Computed values

DFT (r2SCAN) run on Ba2Al6BiSb (Amm2) (remark: without LO-TO splitting) finished: top zone-centre optical mode = 324 1/cm
PET-OMAD-S+D3(BJ) (machine-learned potential) run on orthorhombic InSbS3 (Pmn21) (remark: without LO-TO splitting) finished: top zone-centre optical mode = 326 1/cm
SevenNet-0 (machine-learned potential) run on hexagonal CaMg2BN3 (P63/mmc) (remark: without LO-TO splitting) finished: top zone-centre optical mode = 1778 1/cm
MACE-MPA-0 (machine-learned potential) run on orthorhombic cobalt monosilicide (Pnma), +2.4% biaxial strain in (001), no Poisson relaxation (remark: without LO-TO splitting) finished: top zone-centre optical mode = 344 1/cm [experiment: unstrained CoSi (P213): highest zone-centre phonon = 420 cm⁻¹ (single crystal, infrared reflectivity)]
PET-MAD-S 1.6 (machine-learned potential) run on trigonal strontium arsenide (P-3m1) (remark: doubtful: it relaxed to a cell whose proportions differ from the given one's by over 8%; without LO-TO splitting) finished: top zone-centre optical mode = 169 1/cm
HSEsol run on Sc3RuAg2 (P4/mmm), -1% uniaxial strain along [001] (remark: without LO-TO splitting) finished: top zone-centre optical mode = 319 1/cm
DFT (r2SCAN) run on CsCl-type iron monosilicide, -1% equibiaxial strain in (111) (remark: without LO-TO splitting) finished: top zone-centre optical mode = 362 1/cm [experiment: unstrained FeSi (cubic B20, P213): highest zone-centre phonon = 436 cm⁻¹ (Raman scattering)]
PET-OMAD-S (machine-learned potential) run on orthorhombic Hg2Cd2SSeTe2 (Cmm2) (remark: without LO-TO splitting) finished: top zone-centre optical mode = 246 1/cm
PET-OMAD-S (machine-learned potential) run on rocksalt lead(II) selenide (Fm-3m), under uniaxial strain of -1.2% in the [111] direction (remark: without LO-TO splitting) finished: top zone-centre optical mode = 54 1/cm [experiment: unstrained PbSe (Fm-3m): zone-centre TO phonon = 44 cm⁻¹ (300 K)]
DFT (PBEsol) run on YHf2B6 (P6/mmm) (remark: without LO-TO splitting) finished: top zone-centre optical mode = 813 1/cm
PBEsol+D3(BJ) run on tetragonal AlIn4Sb5 (I-4m2), +2.25% [110]/[001] shear strain (remark: without LO-TO splitting) finished: top zone-centre optical mode = 315 1/cm
DFT (r2SCAN) run on tetragonal IrNb (P4/mmm), +1.6% biaxial strain in (110), no Poisson relaxation (remark: without LO-TO splitting) finished: top zone-centre optical mode = 186 1/cm
DFT (PBEsol) run on trigonal silver aluminium selenide (P3m1), under uniaxial strain of +0.5% in the [1-100] direction (remark: without LO-TO splitting) finished: top zone-centre optical mode = 359 1/cm
DFT (r2SCAN) run on trigonal CaSr2O3 (P-3m1), +0.5% equibiaxial strain in (0001) (remark: without LO-TO splitting) finished: top zone-centre optical mode = 473 1/cm
PET-OMAD-S (machine-learned potential) run on orthorhombic SnGe5Pb2 (Cmm2) (remark: without LO-TO splitting) finished: top zone-centre optical mode = 231 1/cm
DFT (r2SCAN) run on alpha-Al4SiC4, under uniaxial strain of +2.25% in the [11-20] direction (remark: without LO-TO splitting) finished: top zone-centre optical mode = 917 1/cm